First-principles data

Ba<sub>2</sub>Zn<sub>3</sub> in P-3m1, No. 164 was studied in r²SCAN, where its crystallographic density D<sub>x</sub> equals 4.776 g/cm³, its mean nearest-neighbor separation equals 2.902 Å, its unit-cell parameter a equals 4.372 Å, its unit-cell parameter c equals 9.890 Å and its avg. NN distance at the Ba site (7 neighbors) equals 3.617 Å. Within r²SCAN, In2B2AsSb3 in Pmm2 is found to have a crystallographic density D<sub>x</sub> of 5.858 g/cm³, a mean nearest-neighbor separation of 2.421 Å, a unit-cell parameter a of 4.007 Å, a unit-cell parameter b of 4.020 Å, a unit-cell parameter c of 12.17 Å and an avg. NN distance at the B site (4 neighbors) of 2.341 Å. Within r²SCAN+rVV10, ordered Sn<sub>0.25</sub>Ge<sub>0.75</sub>S in Pm, No. 6 is found to have a crystallographic density D<sub>x</sub> of 4.404 g/cm³, a mean nearest-neighbor separation of 2.452 Å, a unit-cell parameter a of 4.432 Å, a unit-cell parameter b of 3.694 Å, a unit-cell parameter c of 10.71 Å and a β (conventional cell) of 90.09 deg. Within r²SCAN, Ta3NbNi2 in Amm2 is found to have a crystallographic density D<sub>x</sub> of 13.55 g/cm³, a mean nearest-neighbor separation of 2.606 Å, a unit-cell parameter a of 3.596 Å, a unit-cell parameter b of 4.206 Å, a unit-cell parameter c of 12.21 Å and an average distance d<sub>avg</sub> from Ta to the 12 nearest atoms of 2.839 Å. Within r²SCAN, Ga2AsSb in P4/nmm is found to have a crystallographic density D<sub>x</sub> of 6.377 g/cm³, a mean nearest-neighbor separation of 2.708 Å, a unit-cell parameter a of 5.383 Å, a unit-cell parameter c of 6.041 Å and an avg. NN distance at the Ga site (6 neighbors) of 2.849 Å. Within r²SCAN, ZrCu<sub>3</sub>S<sub>4</sub> in I-42m, No. 121 is found to have a crystallographic density D<sub>x</sub> of 4.388 g/cm³, a mean nearest-neighbor separation of 2.310 Å, a unit-cell parameter a of 5.371 Å, a unit-cell parameter c of 10.76 Å and an avg. NN distance at the Zr site (4 neighbors) of 2.436 Å. Sc<sub>2</sub>Al<sub>3</sub> in P4/m, No. 83 was studied in r²SCAN, where its crystallographic density D<sub>x</sub> equals 3.044 g/cm³, its mean nearest-neighbor separation equals 2.882 Å, its unit-cell parameter a equals 6.688 Å, its unit-cell parameter c equals 4.167 Å and its avg. NN distance at the Sc site (12 neighbors) equals 2.991 Å. Au<sub>2</sub>AgSn<sub>2</sub> in P3m1, No. 156 was studied in r²SCAN, where its crystallographic density D<sub>x</sub> equals 10.95 g/cm³, its mean nearest-neighbor separation equals 2.811 Å, its unit-cell parameter a equals 4.512 Å, its unit-cell parameter c equals 6.360 Å and its avg. NN distance at the Au site (11 neighbors) equals 3.112 Å. Within r²SCAN, MgIn2Cl4 in C2/m is found to have a crystallographic density D<sub>x</sub> of 3.402 g/cm³, a mean nearest-neighbor separation of 2.618 Å, a unit-cell parameter a of 12.87 Å, a unit-cell parameter b of 3.742 Å, a unit-cell parameter c of 8.361 Å and a β (conventional cell) of 106.3 deg. Within r²SCAN, Ge<sub>3</sub>Pb<sub>3</sub>C<sub>2</sub> in Pmm2, No. 25 is found to have a crystallographic density D<sub>x</sub> of 8.314 g/cm³, a mean nearest-neighbor separation of 2.368 Å, a unit-cell parameter a of 3.284 Å, a unit-cell parameter b of 3.434 Å, a unit-cell parameter c of 15.29 Å and a mean first-shell distance at the Pb site of 2.945 Å. Within r²SCAN, Be4Se3O in P-43m (-1% uniaxial strain along [110]) is found to have a crystallographic density D<sub>x</sub> of 4.274 g/cm³, a mean nearest-neighbor separation of 1.939 Å, a min. Se–1NN distance of 2.204 Å, a maximum first-shell Se–neighbour separation r<sub>max</sub> of 2.216 Å and a strain averaged over the two transverse directions of 0.198 %. LiAg<sub>5</sub>In<sub>2</sub>Al<sub>4</sub>Se<sub>12</sub> in I-4, No. 82 was studied in HSE, where its crystallographic density D<sub>x</sub> equals 4.937 g/cm³, its mean nearest-neighbor separation equals 2.480 Å, its unit-cell parameter a equals 6.044 Å, its unit-cell parameter c equals 33.73 Å, its average distance d<sub>avg</sub> from Ag to the 4 nearest atoms equals 2.673 Å and its average distance d<sub>avg</sub> from Li to the 4 nearest atoms equals 2.592 Å. Within r²SCAN, Mg<sub>3</sub>MoW<sub>2</sub>Rh<sub>6</sub> in Cmmm, No. 65 is found to have a crystallographic density D<sub>x</sub> of 10.83 g/cm³, a mean nearest-neighbor separation of 2.679 Å, a unit-cell parameter a of 4.058 Å, a unit-cell parameter b of 12.18 Å, a unit-cell parameter c of 7.162 Å and an average distance d<sub>avg</sub> from W to the 12 nearest atoms of 2.750 Å. ScZrCuZn in P4mm, No. 99 was studied in r²SCAN, where its crystallographic density D<sub>x</sub> equals 6.181 g/cm³, its mean nearest-neighbor separation equals 2.809 Å, its unit-cell parameter a equals 3.253 Å, its unit-cell parameter c equals 6.732 Å and its avg. NN distance at the Cu site (14 neighbors) equals 3.019 Å. CsRbMg<sub>3</sub>SiAs<sub>4</sub> in P2, No. 3 was studied in r²SCAN, where its crystallographic density D<sub>x</sub> equals 3.678 g/cm³, its mean nearest-neighbor separation equals 2.757 Å, its unit-cell parameter a equals 6.121 Å, its unit-cell parameter b equals 6.115 Å, its unit-cell parameter c equals 8.011 Å and its β (conventional cell) equals 111.3 deg. Within r²SCAN, Zr<sub>3</sub>Ni<sub>2</sub>Ga in P4/mmm, No. 123 is found to have a crystallographic density D<sub>x</sub> of 7.455 g/cm³, a mean nearest-neighbor separation of 2.779 Å, a unit-cell parameter a of 3.113 Å, a unit-cell parameter c of 10.59 Å and a mean first-shell distance at the Zr site of 2.963 Å. La<sub>3</sub>Ag<sub>2</sub>Al in P-3m1, No. 164 was studied in r²SCAN, where its crystallographic density D<sub>x</sub> equals 6.545 g/cm³, its mean nearest-neighbor separation equals 3.242 Å, its unit-cell parameter a equals 5.369 Å, its unit-cell parameter c equals 6.703 Å and its avg. NN distance at the La site (14 neighbors) equals 3.533 Å. Within r²SCAN, Ir<sub>5</sub>CuAl<sub>4</sub> in P4/mmm, No. 123 is found to have a crystallographic density D<sub>x</sub> of 14.15 g/cm³, a mean nearest-neighbor separation of 2.555 Å, a unit-cell parameter a of 2.985 Å, a unit-cell parameter c of 14.92 Å and a mean first-shell distance at the Ir site of 2.735 Å. ZrAu<sub>2</sub>In in Pmmm, No. 47 was studied in r²SCAN, where its crystallographic density D<sub>x</sub> equals 12.60 g/cm³, its mean nearest-neighbor separation equals 2.956 Å, its unit-cell parameter a equals 3.118 Å, its unit-cell parameter b equals 3.366 Å, its unit-cell parameter c equals 7.534 Å and its avg. NN distance at the Au site (12 neighbors) equals 3.060 Å. LaIrP in P6<sub>3</sub>/mmc, No. 194 was studied in r²SCAN, where its crystallographic density D<sub>x</sub> equals 9.619 g/cm³, its mean nearest-neighbor separation equals 2.642 Å, its unit-cell parameter a equals 4.096 Å, its unit-cell parameter c equals 8.603 Å and its avg. NN distance at the Ir site (3 neighbors) equals 2.365 Å. Within r²SCAN, GaNbO<sub>4</sub> in P2<sub>1</sub>2<sub>1</sub>2, No. 18 is found to have a crystallographic density D<sub>x</sub> of 5.843 g/cm³, a mean nearest-neighbor separation of 1.940 Å, a unit-cell parameter a of 4.619 Å, a unit-cell parameter b of 4.960 Å, a unit-cell parameter c of 5.623 Å and an avg. NN distance at the Ga site (6 neighbors) of 2.019 Å. La<sub>3</sub>YO<sub>6</sub> in Cm, No. 8 was studied in r²SCAN, where its crystallographic density D<sub>x</sub> equals 6.355 g/cm³, its mean nearest-neighbor separation equals 2.343 Å, its unit-cell parameter a equals 13.79 Å, its unit-cell parameter b equals 3.889 Å, its unit-cell parameter c equals 6.684 Å and its β (conventional cell) equals 118.6 deg. Rb<sub>2</sub>LiAlF<sub>6</sub> in Fm-3m, No. 225 was studied in r²SCAN, where its crystallographic density D<sub>x</sub> equals 4.024 g/cm³, its mean nearest-neighbor separation equals 2.076 Å, its unit-cell parameter a equals 8.074 Å and its avg. NN distance at the Al site (6 neighbors) equals 1.833 Å. Mg2SeS in P4/mmm (3 + 3 superlattice) was studied in r²SCAN, where its crystallographic density D<sub>x</sub> equals 3.492 g/cm³, its mean nearest-neighbor separation equals 2.603 Å, its unit-cell parameter a equals 3.775 Å, its unit-cell parameter c equals 15.98 Å, its average distance d<sub>avg</sub> from Se to the 6 nearest atoms equals 2.697 Å and its average distance d<sub>avg</sub> from S to the 6 nearest atoms equals 2.638 Å. Within r²SCAN, ordered Sn<sub>2.5</sub>Si<sub>0.5</sub>N<sub>4</sub> in Pm, No. 6 is found to have a crystallographic density D<sub>x</sub> of 5.700 g/cm³, a mean nearest-neighbor separation of 1.947 Å, a unit-cell parameter a of 8.483 Å, a unit-cell parameter b of 3.338 Å, a unit-cell parameter c of 8.631 Å and a β (conventional cell) of 119.0 deg. Al<sub>5</sub>Zn in P-6m2, No. 187 was studied in r²SCAN, where its crystallographic density D<sub>x</sub> equals 3.508 g/cm³, its mean nearest-neighbor separation equals 2.794 Å, its unit-cell parameter a equals 2.805 Å, its unit-cell parameter c equals 13.91 Å and its avg. NN distance at the Al site (12 neighbors) equals 2.821 Å. KMgBiCl<sub>6</sub> in P312, No. 149 was studied in r²SCAN, where its crystallographic density D<sub>x</sub> equals 2.957 g/cm³, its mean nearest-neighbor separation equals 2.614 Å, its unit-cell parameter a equals 6.812 Å, its unit-cell parameter c equals 6.778 Å and its avg. NN distance at the Bi site (6 neighbors) equals 2.723 Å. Within r²SCAN, PtAg<sub>4</sub>Sn in C2/m, No. 12 is found to have a crystallographic density D<sub>x</sub> of 11.66 g/cm³, a mean nearest-neighbor separation of 2.755 Å, a unit-cell parameter a of 9.347 Å, a unit-cell parameter b of 4.348 Å, a unit-cell parameter c of 5.561 Å and a β (conventional cell) of 110.0 deg. CsCu<sub>3</sub>S<sub>2</sub> in C2/m, No. 12 was studied in HSE, where its crystallographic density D<sub>x</sub> equals 5.309 g/cm³, its mean nearest-neighbor separation equals 2.487 Å, its unit-cell parameter a equals 14.90 Å, its unit-cell parameter b equals 3.980 Å, its unit-cell parameter c equals 8.765 Å and its β (conventional cell) equals 111.1 deg. Within r²SCAN, Sc<sub>4</sub>PbGe<sub>3</sub> in Cm, No. 8 is found to have a crystallographic density D<sub>x</sub> of 6.085 g/cm³, a mean nearest-neighbor separation of 2.757 Å, a unit-cell parameter a of 8.174 Å, a unit-cell parameter b of 7.807 Å, a unit-cell parameter c of 5.566 Å and a β (conventional cell) of 111.6 deg. ordered YW<sub>0.5</sub>Mo<sub>0.5</sub> in P4mm, No. 99 was studied in r²SCAN, where its crystallographic density D<sub>x</sub> equals 8.213 g/cm³, its mean nearest-neighbor separation equals 2.877 Å, its unit-cell parameter a equals 3.296 Å, its unit-cell parameter c equals 8.515 Å and its avg. NN distance at the Y site (13 neighbors) equals 3.430 Å. CsLaS<sub>2</sub> in R-3m, No. 166 was studied in GGA-PBEsol, where its crystallographic density D<sub>x</sub> equals 4.426 g/cm³, its mean nearest-neighbor separation equals 3.041 Å, its unit-cell parameter a equals 4.285 Å, its unit-cell parameter c equals 23.78 Å and its avg. NN distance at the La site (6 neighbors) equals 2.890 Å. Measurements on CsLaS2 (R-3m) find a = 4.303, c = 24.088 Å.